Computed values

At the DFT-PBE level, Bi2O2Se (bismuth oxyselenide) (#139) (+2.25% biaxial (001) strain at constant perpendicular cell length) shows a calculated minimum direct energy gap of 1.181 eV.
According to EAM (force field), fluorite-type copper dialuminide has a volume per atom of 17 Å3/atom. In experiments on CuAl2 (I4/mcm), the volume is 14.96 Å³/atom (diffraction).
According to MACE-MPA-0 (machine-learned potential), HfZrCN (#156) has an elastic stiffness constant C44 of 99.86 GPa, an isotropic Poisson ratio (VRH) of 0.265, a polycrystalline longitudinal sound velocity of 6.524 km/s, a v_t (polycrystal) of 3.687 km/s and a Debye temperature derived from elastic moduli of 526.8 K.
According to DFT-PBEsol, CuTiS2 (#164) has a basal-plane ρλ of 9.055 10⁻¹⁶ Ω m² and a ρ × λ parallel to the c axis of 34.02 10⁻¹⁶ Ω m².
According to PET-OMat-S (machine-learned potential), BaHgO2 (#166) has a volume per atom of 25 Å3/atom. As measured, BaHgO2 (P6322) has a volume of 20.59 Å³/atom (diffraction).
According to PET-OMAD-S (machine-learned potential), ScPd3 (#221) (cell parameters taken from YPd3) has a bulk modulus of 107 GPa.
At the GW (G₀W₀@PBE) level, cubic aluminum monophosphide (+2.4% biaxial (001) strain at constant perpendicular cell length) shows a calculated band gap E_g of 2.2 eV. Measurements on unstrained AlP (F-43m) find a band gap of 2.5 eV (4 K, excitonic edge of the indirect gap).
According to DFT (LDA), HfNb3C4 (Pm-3m) has a polycrystalline longitudinal sound velocity of 8.046 km/s, a v_t (polycrystal) of 4.840 km/s and a Debye temperature derived from elastic moduli of 715.6 K.